DFT results

Q: What does DFT-PBE give for In6PSb5 (P-3m1, trigonal)?
A: The formation energy is 0.03 eV atom⁻¹.

Task: estimate the DFT-PBEsol result for MgBaGe (P4/nmm, tetragonal).
Answer: formation energy -0.56 eV atom⁻¹

Q: What does DFT-PBE give for SnSi2Ge3 (Imm2, orthorhombic)?
A: The formation energy is 0.06 eV atom⁻¹.

Q: What does DFT-PBEsol give for PtAs2 (Pa-3, cubic)?
A: The formation energy is -0.54 eV atom⁻¹.
As measured, PtAs2 (Pa-3) has a formation enthalpy of -175.7 kJ/mol (powder, 298 K, torsion effusion decomposition pressures).

Q: What does DFT-PBEsol give for In2AsSb (P3m1, trigonal)?
A: The formation energy is -0.11 eV atom⁻¹.

Task: estimate the PET-OMat-S+D3(BJ) (machine-learned potential) result for HgCd3Sb4S8Cl4 (Pm, monoclinic).
Answer: formation energy -0.69 eV atom⁻¹

Task: estimate the optB86b-vdW result for monoclinic CoGe (C2/m, monoclinic) (remark: doubtful: it includes the strain energy of another functional's geometry).
Answer: formation energy -0.24 eV atom⁻¹

Task: estimate the MACE-MPA-0+D3(BJ) (machine-learned potential) result for a sheet of SO6I2 (C2/c) (1 layer).
Answer: formation energy -0.94 eV atom⁻¹

Q: What does DFT (r2SCAN) give for CuSiO3 (Cm, monoclinic) (remark: doubtful: it includes the strain energy of another functional's geometry)?
A: The formation energy is -1.81 eV atom⁻¹.

Q: What does MS2 give for hexagonal Pd2Ge (remark: doubtful: it includes the strain energy of another functional's geometry)?
A: The formation energy is -0.60 eV atom⁻¹.

Task: estimate the DFT-PBEsol result for Zn3MgS4 (P-43m, cubic).
Answer: formation energy -0.97 eV atom⁻¹

Q: What does rSCAN give for NaBaGa3P4 (P-43m) (remark: doubtful: it includes the strain energy of another functional's geometry)?
A: The formation energy is -0.17 eV atom⁻¹.

Task: estimate the PET-MAD-S 1.6 (machine-learned potential) result for Hf5ZrC2N4 (C2/m, monoclinic).
Answer: formation energy -1.71 eV atom⁻¹

Q: What does MACE-MPA-0+D3(BJ) (machine-learned potential) give for Li5NaSb2 (P3m1, trigonal)?
A: The formation energy is -0.60 eV atom⁻¹.

Q: What does DFT-PBEsol give for a sheet of Bi3SbTeSe5?
A: The formation energy is -0.28 eV atom⁻¹.

Q: What does optB86b-vdW give for wurtzite AlP (P63mc, hexagonal) (remark: doubtful: it includes the strain energy of another functional's geometry)?
A: The formation energy is -0.65 eV atom⁻¹.
Measurements on AlP (F-43m) find a formation enthalpy of -166.5 kJ/mol (single crystal, 298 K).

Task: estimate the DFT-PBE result for Cu3AgCo (Imm2, orthorhombic).
Answer: formation energy 0.22 eV atom⁻¹

Task: estimate the PET-OMat-S (machine-learned potential) result for SnMn2W (Fm-3m, cubic).
Answer: formation energy 0.13 eV atom⁻¹

Task: estimate the DFT (LDA) result for an atomically thin sheet of β-InSe (P63/mmc, hexagonal) (number of layers: 1) (remark: doubtful: it includes the strain energy of another functional's geometry).
Answer: formation energy -0.43 eV atom⁻¹

Task: estimate the DFT-PBE result for InAl2N3 (P-3m1, trigonal).
Answer: formation energy -0.57 eV atom⁻¹

Task: estimate the DFT (LDA) result for YSc5N6 (C2/m) (remark: doubtful: it includes the strain energy of another functional's geometry).
Answer: formation energy -2.49 eV atom⁻¹

Q: What does DFT-PBEsol give for Zr4PbSnBa2O12 (Amm2, orthorhombic)?
A: The formation energy is -2.99 eV atom⁻¹.

Q: What does DFT-PBEsol give for Pb2Si2GeC3 (Fmm2, orthorhombic)?
A: The formation energy is 0.75 eV atom⁻¹.

Task: estimate the rSCAN result for Sn2CoMnO6 (R3, rhombohedral) (remark: not the ground state; doubtful: it includes the strain energy of another functional's geometry).
Answer: formation energy -1.76 eV atom⁻¹

Task: estimate the DFT-PBE result for NaBiSSe (Pmn21).
Answer: formation energy -0.58 eV atom⁻¹

Task: estimate the DFT-PBEsol result for SnHfCdZnO6 (R3, rhombohedral).
Answer: formation energy -2.08 eV atom⁻¹

Q: What does PET-OMat-S (machine-learned potential) give for Li4SSe (R-3m)?
A: The formation energy is -1.31 eV atom⁻¹.

Task: estimate the DFT-PBEsol result for Zr2LuLaO7 (Imma, orthorhombic).
Answer: formation energy -3.51 eV atom⁻¹

Task: estimate the DFT-PBE result for Ga2CaSi2 (I4/mmm, tetragonal).
Answer: formation energy -0.15 eV atom⁻¹

Task: estimate the DFT (r2SCAN) result for Ni5Co3Ge5Si3 (Pm, monoclinic).
Answer: formation energy -0.29 eV atom⁻¹

Task: estimate the PBE+D4 result for GaCa2Sb (Amm2, orthorhombic) (remark: doubtful: it includes the strain energy of another functional's geometry).
Answer: formation energy -0.62 eV atom⁻¹

Task: estimate the PBE+D3(BJ) result for an atomically thin sheet of rhombohedral Bi2Se3 (number of layers: 1).
Answer: formation energy -0.32 eV atom⁻¹